Calculated properties

Calculations on Cs2Zn3S4 in Ibam with r2SCAN yield a mass per unit volume of 4.23 g/cm³, an energy relative to competing phases of -35 meV per atom and a cohesive energy of 3.13 eV per atom. As measured, it has a density of 4.22 g/cm³ (Cs2Mn3S4 type, directly measured density). With r²SCAN+rVV10 with independent particles and HSE06's gap, at long wavelengths, we obtain for calcite-type indium borate in R-3c a Δn(ω→0) in the IPA of 0.080 and an independent-particle refractive index in the long-wavelength limit of 1.79. When it is measured, the refractive index is 1.7521 (along c, minimum-deviation prism).